Crystal & Space group & Case & Functional & V/N [Å³/atom] & experimental value \\
\hline
marcasite-type cobalt diarsenide & - & +2% uniaxial strain along [100] & DFT-PBE & 15.8 & unstrained CoAs2 (P21/c): volume 15.42 Å³/atom (diffraction) \\
tetragonal Ba2 O6 Sb1 Ta1 & P4/mmm & - & MACE-MPA-0 (machine-learned potential) & 15.6 & - \\
tetragonal scandium chromite & P4mm & at 6 GPa & DFT-PBEsol & 10.6 & - \\
fluorite-type cobalt disilicide & - & at 4.5 GPa & LAK & 12.4 & CoSi2 (Fm-3m) at ambient pressure: volume 12.87 Å³/atom (diffraction) \\
alpha-cristobalite SiO2 & P41212 & -1.5% uniaxial strain along [001] & Tersoff (force field) & 15.2 & unstrained SiO2 (P41212): volume 14.11 Å³/atom (10 K, diffraction) \\
InGaPAs & R3m & +0.75% biaxial strain in the (0001) plane & DFT-PBE & 25.4 & - \\
SnSi3C4 & P-43m & -1.6% uniaxial strain along [111] & DFT-PBE & 11.7 & - \\
cubic SrRuO3 & Pm-3m & at 5 GPa & SevenNet-l3i5 (machine-learned potential) & 12.3 & SrRuO3 (Pnma) at ambient pressure: volume 12.08 Å³/atom (diffraction) \\